Calculated properties

We ran r2SCAN on AgTa₃ (space group C2/m) and found that its calculated electronic band gap is 0.00 eV.
We ran r2SCAN on Hf4Ta3Pb2C6 (space group P-3m1) and found that its calculated electronic band gap is 0.00 eV.
We ran r2SCAN+rVV10 on Cs2MgSnSe4 (space group I-42m) and found that its calculated electronic band gap is 2.37 eV.
We ran r2SCAN on FeW₂Ge₆ (space group Immm) and found that its calculated electronic band gap is 0.00 eV.
We ran HSE06 on WZn₃N₄ (space group I4̄2m) and found that its calculated electronic band gap is 3.34 eV. In experiments on WZn3N4 (Pmn21), the band gap is 4.0 eV (powder, diffuse reflectance).
When WNi6Sn (space group P-3m1) is calculated with r2SCAN, the calculated electronic band gap is 0.00 eV.
We ran HSE06 on WTeO₆ (space group R3̄) and found that its calculated electronic band gap is 3.47 eV.
When CdMg₂S₃ (space group P3̄m1) is calculated with HSE06, the calculated electronic band gap is 2.73 eV.
We ran HSE06 on MgZn3Se4 (space group P-43m) and found that its calculated electronic band gap is 2.69 eV.
We ran HSE06 on CsEuF4 (space group Pnma) and found that its calculated electronic band gap is 4.66 eV.
We ran r2SCAN+U on Mn₆Zn₂Sb₁₆O₃₃ (space group P1) and found that its calculated electronic band gap is 1.65 eV.
We ran r2SCAN on Ga₁₇Ru₆Sc₆ (space group Fm3̄m) and found that its calculated electronic band gap is 0.00 eV.
When Sn₂Cd₂Sb₃P (space group C2) is calculated with HSE06, the calculated electronic band gap is 0.35 eV.
When Mg2Cr3N5 (space group R-3m) is calculated with HSE06, the calculated electronic band gap is 0.00 eV.
When NbTi₄N₅ (space group C2/m) is calculated with r2SCAN, the calculated electronic band gap is 0.00 eV.
We ran r2SCAN on Cr₂Mg₃F₁₂ (space group P4̄2₁m) and found that its calculated electronic band gap is 2.98 eV.